First-principles data

Within HSE06, Ca2IrBiO6 (R-3) is found to have a ν_H of 0.314, a polycrystalline longitudinal sound velocity of 5.250 km/s, an isotropic aggregate V_S of 2.736 km/s and a θ_D^el of 390.7 K.
MnVSe₃ (#11) was studied in r2SCAN+rVV10, where its V/N equals 20.3 A^3/atom.
Within PBEsol, CsVCl₆ (#216) is found to have a ν_H of 0.352, a polycrystalline longitudinal sound velocity of 1.803 km/s, an isotropic aggregate V_S of 0.862 km/s and a θ_D^el of 91.22 K.
Within r2SCAN+D3(BJ), thortveitite-type indium germanate (shear strain of +1.5% between the [001] and [010] directions) is found to have a strain energy per atom of 0.587 meV per atom and a tangential stress of 0.955 GPa.
Within PET-MAD-S 1.6 (machine-learned potential), Mg₄Sn₂S₃Te₃ (#156) is found to have a bulk modulus B of 54 GPa.
Within MACE-MPA-0 (machine-learned potential), ThTlLiSe₃ (#63) is found to have a bulk modulus B of 26 GPa.
Ru₃Ge (#225) (lattice fixed to that of Fe₃Ge) was studied in r2SCAN, where its D(E) averaged from about 0.2 eV below to about 0.2 eV above E_F equals 0.970 states/eV per atom, its mean carrier speed at the Fermi energy equals 3.142 10⁵ m/s, its spin polarization near the Fermi level equals 11.48 % and its largest on-site spin moment equals 1.027 μ_B.
LuNi₂ (#227) (lattice fixed to that of ScNi₂) was studied in LDA (VWN), where its computed band gap equals 0.00 eV.
Within HSE06, Hf₃TiBi₂As₂ (#187) (remark: doubtful: it includes the strain energy of another functional's geometry) is found to have a relative energy vs. P3m1 ordering of 1.628 meV per atom.
Within HSE03, Mn₄Pd₅ (#139) (remark: not the ground state) is found to have a computed band gap of 0.00 eV.
NbSb (#198) was studied in r2SCAN, where its ν_H equals 0.275, its polycrystalline longitudinal sound velocity equals 5.242 km/s, its isotropic aggregate V_S equals 2.920 km/s and its θ_D^el equals 356.2 K.
C₆H₆N₂O₂ (#33) (under an applied pressure of 4 GPa) was studied in r2SCAN+D3(BJ), where its V/N equals 7.7 A^3/atom. Experimentally, C6H6N2O2 (Pna21) at ambient pressure has a volume of 9.22 Å³/atom (100 K, diffraction).
Within r2SCAN, La3CuPbS7 (P63) is found to have a θ_D^el of 230.6 K.
In₆Al₂O (#225) (lattice fixed to that of Y₆Al₂O) was studied in HSE06, where its computed band gap equals 0.00 eV.
Co4Pt5Zn (P4/mmm) was studied in r2SCAN, where its D(E) averaged from about 0.2 eV below to about 0.2 eV above E_F equals 0.655 states/eV per atom, its spin polarization near the Fermi level equals -58.38 %, its largest on-site spin moment equals 2.207 μ_B and its m_L (most magnetic element) equals 0.109 μ_B.
Within rVV10, Hf₂Zr₂Se₇Te (#8) (-1% [001] uniaxial strain) is found to have a D(E) averaged from about 0.4 eV below to about 0.4 eV above E_F of 0.178 states/eV per atom, a strain energy per atom of 0.799 meV per atom and a σ (uniaxial, tension positive) of -0.930 GPa.
SrTa2O6 (P-31m) was studied in PBEsol (remark: doubtful), where its reciprocal of the direction-averaged inverse hole effective mass equals 4.288 m₀.
Within optB88-vdW, C₁₆H₄Cl₄N₄ (#2) (under an applied pressure of 0.5 GPa) is found to have a computed minimum direct band gap of 1.717 eV.
Within PBEsol+U, Ba2Cu2PSbF2 (P4mm) (on the lattice of Ba2Cu2AsSbF2) is found to have a D(E) averaged from about 0.2 eV below to about 0.2 eV above E_F of 0.358 states/eV per atom.
Within PET-OMat-S (machine-learned potential), Mn5Al2C3 (R-3m) is found to have a V/N of 10.6 A^3/atom.
Within PET-MAD-S 1.6+D3(BJ) (machine-learned potential), Bi6Se4S2Te3 (C2/m) is found to have a V/N of 30.1 A^3/atom.
In2AuSb (Amm2) was studied in HSE06, where its D(E) averaged from about 0.2 eV below to about 0.2 eV above E_F equals 0.285 states/eV per atom and its mean carrier speed at the Fermi energy equals 10.11 10⁵ m/s.
Sr₂Pd₃CuBi₄ (#115) (-0.8% [100] uniaxial strain) was studied in HSE06, where its D(E) averaged from about 0.2 eV below to about 0.2 eV above E_F equals 0.391 states/eV per atom, its strain energy per atom equals -0.033 meV per atom and its σ (uniaxial, tension positive) equals -0.165 GPa.
PtAuAg₂ (#166) was studied in r2SCAN, where its formation enthalpy equals -0.06 eV/atom.
Within PBEsol, Ba₂In₂O₅ (barium indate) (#46) is found to have a V/N of 16.8 A^3/atom. In experiments on it, the volume is 16.97 Å³/atom (diffraction).
FeAu₈ (#139) was studied in MACE-MPA-0 (machine-learned potential), where its formation enthalpy equals 0.06 eV/atom.
Sb₂Si₃S₉ (#176) (under biaxial strain of -1% in the (0001) plane) was studied in DD-PBE0, where its computed band gap equals 2.84 eV.
CdZn₃O₄ (#166) (under biaxial strain of -1% in the (0001) plane) was studied in r2SCAN, where its V/N equals 10.5 A^3/atom.
AuPd3 (Cmmm) (at 4.5 GPa) was studied in r2SCAN, where its longest Au–X distance (X = first-shell neighbor) equals 2.782 Å and its volume change equals -2.366 %.
In₃TiCu₂O₆ (#12) was studied in EV93 (remark: doubtful), where its spin polarization near the Fermi level equals 21.63 % and its largest on-site spin moment equals 0.415 μ_B.
A sheet of ScGeBiTe4 (+1.5% biaxial strain in its plane) was studied in HSEsol, where its computed band gap equals 1.16 eV.
Within TM, MnAu2Ga (Pmmm) is found to have a net magnetization of 0.00 μB per atom.